AgAuZn2Zr2 in P-6m2, P = 7.5 GPa by DFT-r2SCAN -> volume 16.8 Å³ per atom
Li2O3Si in Cmc21 by DFT-PBEsol -> formation energy -2.62 eV per atom; vs measured: formation enthalpy = -1649.5 kJ/mol (single crystal, 298.15 K)
Br4HfI2Rb2 in C2/m, +1.2% [010] uniaxial strain by DFT (LDA) -> theoretical smallest direct gap 2.665 eV
ordered Mg0.4Cd0.6S0.6Se0.4 in R3m, (0001) biaxial strain, ε_∥ = +3%, ε_⊥ = 0 by DFT-PBEsol -> lowest optical phonon at the zone centre (negative if imaginary) 29.70 cm⁻¹
Co2FeAl in Fm-3m by DFT-HSE06 -> volume 11.5 Å³ per atom
LiVF6 in C2/m by DFT-r2SCAN -> formation energy -3.04 eV per atom
IrMgNiZr in F-43m by DFT (LDA) -> volume 15.1 Å³ per atom
cubic AlPt3 by vdW-DF2 (remark: without LO-TO splitting) -> highest zone-center phonon 177 cm⁻¹
C15 LaNi2 by rVV10 -> volume 17.2 Å³ per atom; vs measured: volume = 15.86 Å³/atom (diffraction)
Ga4La2Lu3Zr in C222 by DFT-PBEsol -> mean distance from Zr to its 8 nearest neighbours 2.996 Å
CaNiPd in Imma by r2SCAN+rVV10 (remark: doubtful: it includes the strain energy of another functional's geometry) -> formation energy -0.42 eV per atom
Mo5Ta in Cmmm by DFT-r2SCAN -> density 11.45 g/cm³, mean distance to the nearest neighbour 2.735 Å, lattice constant a 4.486 Å, lattice constant b 9.537 Å, lattice constant c 4.480 Å, mean distance from the Ta site to its 8 nearest neighbours 2.759 Å